AlN [P4<sub>2</sub>/mnm, #136] was studied in PET-MAD-S 1.6 (machine-learned potential), where its volume per atom equals 10.8 Å^3/atom. Experiment gives AlN (P63mc) a volume of 10.43 Å³/atom (diffraction).
Within r²SCAN+SOC, MoN<sub>2</sub> (11-20) [P-6m2, #187] (5.8-Å-thick slab) is found to have a work function Φ of 3.33 eV.